Calculated properties

r2SCAN predicts that trigonal YInN2 [P3m1, No. 156] (remark: doubtful) has a directionally averaged hole effective mass (harmonic mean) of 1.652 m0. r2SCAN+rVV10 gives rhombohedral Al6N5As [R32, No. 155] a directionally averaged hole effective mass (harmonic mean) of 0.369 m0. PBE predicts that trigonal strontium cerium oxide [P3m1, No. 156] has a directionally averaged hole effective mass (harmonic mean) of 3.067 m0, a Voigt–Reuss–Hill shear modulus of 25.72 GPa, an aggregate Young's modulus Y (VRH) of 71.09 GPa, a C11 of 167.8 GPa and a C12 of 121.8 GPa. r2SCAN+D3(BJ) gives trigonal Sn3S2Se4 [P3m1, No. 156] (+1.5% axial strain along [1-100] at fixed cross-section) a directionally averaged hole effective mass (harmonic mean) of 0.653 m0, an elastic strain energy of 1.947 meV per atom and a σ (uniaxial, tension positive) of 1.697 GPa. r2SCAN predicts that orthorhombic germanium(II) sulfide [Pnma, No. 62] (same cell size and shape as GeSe) has a directionally averaged hole effective mass (harmonic mean) of 2.722 m0. In the lab, unstrained GeS (orthorhombic layered, Pnma) shows a hole mass of 2.44 m_e (along c, 77 K, ARPES). PBE+D3(BJ) predicts that hexagonal ordered InSe0.5S0.5 [P-6m2, No. 187] (-0.5% axial strain in the [11-20] direction) (remark: doubtful: the differences between the cells may be largely numerical noise or rounding) has a directionally averaged hole effective mass (harmonic mean) of 0.186 m0. revPBE+D3(BJ) predicts that Li4NH [I41/a] (+1% biaxial strain in the (100) plane) has a directionally averaged hole effective mass (harmonic mean) of 2.286 m0. r2SCAN gives monoclinic SnZnSi2O6 [C2/c, No. 15] ((100) in-plane biaxial strain of +1.5%) (remark: doubtful) a directionally averaged hole effective mass (harmonic mean) of 4.212 m0. PBE gives Pb2ZrTiO6 [P4/mmm] a directionally averaged hole effective mass (harmonic mean) of 0.419 m0. PBEsol predicts that SrZrO3 [Amm2] (remark: doubtful) has a directionally averaged hole effective mass (harmonic mean) of 1.276 m0. GLLB-SC gives a two-dimensional structure of Pb3GeSSe2Te (ε_xx = +1.5%, other strain components zero, x ∥ shortest lattice vector) a directionally averaged hole effective mass (harmonic mean) of 0.303 m0. PBE+D3(BJ) gives monoclinic ordered InSe0.75S0.25 [Pm, No. 6] a directionally averaged hole effective mass (harmonic mean) of 0.129 m0, a Voigt–Reuss–Hill shear modulus of 15.05 GPa, an aggregate Young's modulus Y (VRH) of 38.20 GPa and a ν_H of 0.269. GLLB-SC predicts that 6H-ZnS [P63mc] (-4.5% biaxial strain in the (0001) plane) has a directionally averaged hole effective mass (harmonic mean) of 0.479 m0. As measured, unstrained ZnS (phase not stated) has a hole mass of 0.58 m_e. PBE predicts that orthorhombic Ca2BiTaO6 [Pmm2, No. 25] (remark: doubtful) has a directionally averaged hole effective mass (harmonic mean) of 1.226 m0. r2SCAN gives orthorhombic ordered W0.75Mo0.25O3 [Amm2, No. 38] (-2.4% axial strain in the [010] direction) (remark: doubtful) a directionally averaged hole effective mass (harmonic mean) of 1.577 m0 and an elastic strain energy of 5.955 meV per atom. LDA predicts that Cs2SnF6 [P-3m1] (remark: doubtful) has a directionally averaged hole effective mass (harmonic mean) of 4.726 m0.